rev-vdW-DF2 gives rhombohedral H4GeNI3 (space group R3) (remark: doubtful: it relaxed to a cell whose proportions differ from the given one's by over 8%) a compression modulus of 11 GPa.

MACE-MPA-0 (machine-learned potential) gives Ba2OHI (space group P-1) (P-1 order with 57% unlike pairs) a compression modulus of 20 GPa.

r²SCAN predicts that TaRu3 (space group Pm-3m) (on the lattice of VRu3) has a compression modulus of 414 GPa.

SevenNet-0 (machine-learned potential) predicts that trigonal NaLiCuF6 (space group P-31c) has a compression modulus of 31 GPa.

PET-OMat-S (machine-learned potential) gives hexagonal La2PdCuGe2 (space group P-6m2) a compression modulus of 75 GPa.

GGA-PBEsol gives orthorhombic Ti2CoNiGe2 (space group Pmc21) (on the lattice of Ti2CoIrGe2) a compression modulus of 137 GPa.

GGA-PBEsol gives monoclinic Sc4SnAsTe2 (space group P2/m) a compression modulus of 72 GPa.

GGA-PBEsol predicts that orthorhombic Na2Ge4O9 (space group Pca21) has a compression modulus of 70 GPa.

SevenNet-l3i5 (machine-learned potential) gives hexagonal Gd3O (space group P6322) a compression modulus of 85 GPa.

GGA-PBEsol predicts that orthorhombic In4AlP3As2 (space group Imm2) has a compression modulus of 65 GPa.

GGA-PBEsol gives rhombohedral mercuric selenide (HgSe) (space group R3m) a compression modulus of 51 GPa. As measured, HgSe (zinc blende, F-43m) has a bulk modulus of 51.6 GPa (high-pressure elastic constant measurement).

PET-OMAD-S (machine-learned potential) predicts that ScHfAs (space group P4/nmm) (on the lattice of ScHfSb) has a compression modulus of 57 GPa.

PET-OMAD-S (machine-learned potential) predicts that Sr2MgSe3 (space group P-3m1) has a compression modulus of 49 GPa.

GGA-PBEsol gives Hf5Fe4Al (space group P4/mmm) a compression modulus of 162 GPa.

PET-OMat-S (machine-learned potential) predicts that rhombohedral CdHg3S3Te (space group R3m) has a compression modulus of 44 GPa.

r²SCAN predicts that tetragonal Ir2RhCo4Ni (space group P4/mmm) (remark: doubtful) has a compression modulus of 231 GPa.